{"compound": "zinc-blende MgTe", "system": "+0.8% uniaxial strain along [001]", "method": "DSH", "calculated smallest direct gap [eV]": 3.691, "observed": "unstrained MgTe (F-43m): band gap = 3.5 eV (quoted in the Experimental column of Table 1)"}
{"compound": "SnGeSi3", "space_group": "R3m, rhombohedral", "method": "HSEsol", "calculated smallest direct gap [eV]": 0.362}
{"compound": "rock-salt AgCl", "method": "RS-DDH", "calculated smallest direct gap [eV]": 5.018, "observed": "smallest direct gap = 5.1 eV (roughly, at an unstated temperature, from the absorption edge)"}
{"compound": "Al2GaP3", "space_group": "I-4m2, tetragonal", "method": "DD-PBE0", "calculated smallest direct gap [eV]": 2.457}